First-principles data

compound, space group, system, theory, result, lab value
Pb3ZnTa2O9, Cm, -, r2SCAN meta-GGA, ΔEf -2.21 eV atom⁻¹, -
MgMo2O4, F-43m, temperature: 300, Boltzmann equation in r2SCAN, mean κ_lat at room temperature obtained by solving the phonon Boltzmann equation with r2SCAN force constants 11.12 W/m-K; minimum over directions of the lattice thermal conductivity κl at room temperature from r2SCAN Boltzmann transport 11.12 W/m-K; ratio of maximum to minimum directional lattice thermal conductivity at room temperature from the Boltzmann transport equation with the r2SCAN functional 1.00; mean fractional phonon linewidth at room temperature from r²SCAN Boltzmann transport calculations 1.15 %; r2SCAN BTE coherent share of κ_lat at room temperature 2.60 %, -
RbNa2CrO4, P21/m, -, a symmetry test for piezoelectricity, "max. harvester FoM e31,f²/ε 0.0 GPa; hydrostatic charge constant (dh) 0.0 pC/N; maximum shear piezoelectric coefficient 0.0 pC/N; maximum thickness-shear electromechanical coupling coefficient k² 0.0 %", -
In3Al5O12, Ia-3d, -, r2SCAN meta-GGA, cell volume per atom 10.4 Å^3/atom, -
AgCdInSe3, Cm, -, Boltzmann equation in r2SCAN+rVV10, r2SCAN BTE coherent share of κ_lat at room temperature 12.29 %; ratio of maximum to minimum directional lattice thermal conductivity at room temperature from the Boltzmann transport equation with the r2SCAN functional 1.53; minimum over directions of the lattice thermal conductivity κl at room temperature from r2SCAN Boltzmann transport 0.68 W/m-K; mean fractional phonon linewidth at room temperature from r²SCAN Boltzmann transport calculations 5.26 %; mean κ_lat at room temperature obtained by solving the phonon Boltzmann equation with r2SCAN force constants 0.81 W/m-K; average lattice thermal conductivity at room temperature for a grain size of 20 nm (r2SCAN+rVV10) 0.531 W/m-K, -
AgMgVO4, Pnma, -, r2SCAN meta-GGA, ΔEf -2.23 eV atom⁻¹, -
MoO2Br2, Cc, -, r2SCAN+D4, crystal density 4.21 g cm⁻³; E_hull (compound itself excluded from the hull) -38 meV/atom, -
Cd4ZnTe5, I-4, -, HSE06 hybrid DFT, theoretical smallest valence-to-conduction band separation at the same k-point 1.62 eV; theoretical fundamental gap including spin–orbit effects 1.32 eV, "Cd0.8Zn0.2Te (alloy, F-43m): optical gap = 1.57 eV (300 K, transmission cut-on energy, optical transmission)"
Ho2Ir2Si, C2/c, -, r2SCAN meta-GGA, electrical resistivity at 300 K 99.7 μΩ·cm, -
Ba2Sn3O8, P63mc, -, r2SCAN meta-GGA, shear modulus 24 GPa; elastic modulus 66 GPa, -
Sr5Ta4O15, P-3m1, -, r2SCANh, cell volume per atom 13.3 Å^3/atom, -
TiSn2O4, P42/mbc, -, HSE06 hybrid DFT, theoretical smallest valence-to-conduction band separation at the same k-point 2.09 eV; crystal density 5.38 g cm⁻³; E_hull (compound itself excluded from the hull) 34 meV/atom, "optical gap = 1.5 eV (roughly, the onset of the photovoltage, at an unstated temperature, by surface photovoltage spectroscopy, on a powder)"